{"compound": "Zr3Be4Te", "space_group": "P-6m2", "method": "r2SCAN meta-GGA", "shear modulus μ [GPa]": 84.8, "Young's modulus E [GPa]": 204}
{"compound": "CaMg2Bi2", "space_group": "P-3m1", "method": "HSE06+D3", "mean atomic volume [Å3/atom]": 28.2, "measured": "volume = 29.57 Å³/atom (173 K, diffraction)"}
{"compound": "FeVO4·H2O", "space_group": "P-1", "method": "a test of r²SCAN+U's magnetic order (no splitting calculated)", "mean AM spin splitting at the HSE06 level [eV]": 0.000}
{"compound": "Tl2CrVCl6", "space_group": "C2", "method": "r2SCAN meta-GGA", "mean atomic volume [Å3/atom]": 25.6}
{"compound": "beta-magnesium dichloride", "space_group": "P-3m1", "method": "vdW-DF3-opt2", "exfoliation energy (E_exf) [meV/Å²]": 13.2}
{"compound": "Ba2Cu3O4Br2", "space_group": "C2/m", "method": "r²SCAN+rVV10", "remark": "the magnetic order is undecided", "net spin moment [μ_B/atom]": 0.09}
{"compound": "LiBF4", "space_group": "P3121", "method": "G0W0 from r²SCAN", "lowest direct E_g^QP (G0W0 from r2SCAN) [eV]": 14.42, "energy of the minimum direct gap above E_g in r²SCAN-based G₀W₀ [eV]": 0.03}
{"compound": "monoclinic barium bismuth oxide", "space_group": "C2/m", "method": "HSE06 hybrid DFT", "mean atomic volume [Å3/atom]": 16.4, "measured": "volume = 16.35 Å³/atom (diffraction)"}
{"compound": "elemental antimony", "space_group": "I4/mcm", "method": "DFT (PBE)", "net spin moment [μ_B/atom]": 0.00}
{"compound": "ScZrAs4", "space_group": "Pmn21", "method": "r2SCAN meta-GGA", "mean atomic volume [Å3/atom]": 19.1}
{"compound": "half-Heusler MnNiSb", "space_group": "F-43m", "method": "r²SCAN+rVV10", "formation enthalpy [eV/atom]": -0.38}
{"compound": "Ni2RhAl3", "space_group": "P-3m1", "method": "r2SCAN meta-GGA", "net spin moment [μ_B/atom]": 0.00}